DFT results

Compound & Space group & System & measured & Functional & Remark & Result \\
\hline
C₁₄H₈S₂ & P2₁/c, monoclinic & - & a = 11.809, b = 5.854, c = 7.96 Å (single crystal, 123 K, single-crystal X-ray diffraction, on the paper's own axes) & r²SCAN+D3(BJ) & doubtful: two programs disagree under rVV10 & lattice constant c 7.861 Å \\
Ga₂B₂As₃Sb & P3m1, trigonal & -1% biaxial strain in the (10-10) plane & - & r2SCAN meta-GGA & - & lattice constant c 12.59 Å; density 5.526 g/cm³; mean distance to the nearest neighbour 2.227 Å; shortest distance from Sb to its first shell of neighbours 2.495 Å; longest distance from Sb to its first shell of neighbours 2.585 Å; strain normal to the (10-10) plane 0.732 % \\
rutile GeO₂ & - & +0.5% uniaxial strain along [100] & unstrained GeO2 (tetragonal, P42/mnm): a = 4.396, c = 2.863 Å, density 6.24 g/cm³ & GGA-PBEsol & - & lattice constant c 2.885 Å; density 6.134 g/cm³; mean distance to the nearest neighbour 1.885 Å; shortest distance from O to its first shell of neighbours 1.885 Å; longest distance from O to its first shell of neighbours 1.920 Å; mean transverse strain -0.163 % \\
Pd₂S₃ & R-3, rhombohedral & - & - & r2SCAN meta-GGA & doubtful & lattice constant c 17.05 Å \\
Mn₂PtAl₃ & Pmmm, orthorhombic & spins parallel & - & GGA-PBEsol & - & lattice constant c 8.660 Å; density 8.308 g/cm³; mean distance to the nearest neighbour 2.538 Å \\
Ag₃GeF₇ & R3m, rhombohedral & -1.5% uniaxial strain along [11-20] & - & GGA-PBEsol & - & lattice constant c 9.878 Å; density 6.192 g/cm³; mean distance to the nearest neighbour 2.051 Å; shortest distance from Ag to its first shell of neighbours 2.415 Å; longest distance from Ag to its first shell of neighbours 2.624 Å; mean transverse strain 0.657 % \\
BaC₂ & C2/c, monoclinic & - & - & r2SCAN meta-GGA & doubtful & lattice constant c 8.233 Å \\
Hf₄AgIn₃ & I4/mmm, tetragonal & +2% biaxial strain in the (100) plane & - & r2SCAN meta-GGA & - & lattice constant c 17.89 Å; density 11.48 g/cm³; mean distance to the nearest neighbour 3.065 Å; shortest distance from Hf to its first shell of neighbours 3.060 Å; longest distance from Hf to its first shell of neighbours 3.174 Å; strain normal to the (100) plane -2.179 % \\
Al3B4N7 & R3m & -1% uniaxial strain along [11-20] & - & r2SCAN meta-GGA & - & lattice constant c 48.28 Å; density 3.374 g/cm³; mean distance to the nearest neighbour 1.615 Å; shortest distance from B to its first shell of neighbours 1.520 Å; longest distance from B to its first shell of neighbours 1.727 Å; mean transverse strain 0.234 % \\
Cu3AsS4 & I-42m & +2.4% biaxial strain in the (100) plane & unstrained Cu3AsS4 (I-42m): c = 10.44 Å; unstrained Cu3AsS4 (luzonite, I-42m): density 4.4 g/cm³ & r2SCAN meta-GGA & - & lattice constant c 10.72 Å; density 4.433 g/cm³; mean distance to the nearest neighbour 2.279 Å; shortest distance from S to its first shell of neighbours 2.270 Å; longest distance from S to its first shell of neighbours 2.311 Å; strain normal to the (100) plane -2.844 % \\
In₆GaBi & P4/mmm, tetragonal & +3% biaxial strain in the (100) plane & - & r2SCAN meta-GGA & - & lattice constant c 9.198 Å; density 7.581 g/cm³; mean distance to the nearest neighbour 3.214 Å; shortest distance from Ga to its first shell of neighbours 3.136 Å; longest distance from Ga to its first shell of neighbours 3.400 Å; strain normal to the (100) plane -4.979 % \\
C₈H₃₂N₄O₁₆P₄ & I-4, tetragonal & at 1 GPa & C8H32N4O16P4 (I-4) at ambient pressure: a = 10.746, c = 10.071 Å (diffraction structure refinement) & r²SCAN+D3(BJ) & - & lattice constant c 9.940 Å; density 1.778 g/cm³; mean distance to the nearest neighbour 1.169 Å; shortest distance from N to its first shell of neighbours 1.033 Å; longest distance from N to its first shell of neighbours 1.042 Å; change in volume -4.986 % \\
C₂₂H₁₂Te₄ & P-1, triclinic & - & - & r²SCAN+D3(BJ) & doubtful: two programs disagree under rVV10 & lattice constant c 17.87 Å \\
SrIr₂Si₂ & I4/mmm, tetragonal & +1.5% uniaxial strain along [100] & - & r2SCAN meta-GGA & - & lattice constant c 10.42 Å; density 9.742 g/cm³; mean distance to the nearest neighbour 2.565 Å; shortest distance from Ir to its first shell of neighbours 2.393 Å; longest distance from Ir to its first shell of neighbours 2.420 Å; mean transverse strain -0.447 % \\
Nb₄GaC₂ & R-3m, rhombohedral & -1% uniaxial strain along [11-20] & - & r2SCAN meta-GGA & - & lattice constant c 35.45 Å; density 7.721 g/cm³; mean distance to the nearest neighbour 2.273 Å; shortest distance from Ga to its first shell of neighbours 2.841 Å; longest distance from Ga to its first shell of neighbours 3.137 Å; mean transverse strain 0.289 % \\
Mg₃Y₄Sn & R-3m, rhombohedral & -1.6% uniaxial strain along [11-20] & - & r2SCAN meta-GGA & - & lattice constant c 26.20 Å; density 4.256 g/cm³; mean distance to the nearest neighbour 3.213 Å; shortest distance from Sn to its first shell of neighbours 3.244 Å; longest distance from Sn to its first shell of neighbours 3.266 Å; mean transverse strain 0.465 % \\